Crystal	Symmetry	Functional	Remark	Average volume per atom [Å^3/atom]	observed
Sn₃Gd	Pm3̄m, cubic	DFT (PBEsol)	not the ground state	25.1	volume 25.46 Å³/atom (diffraction)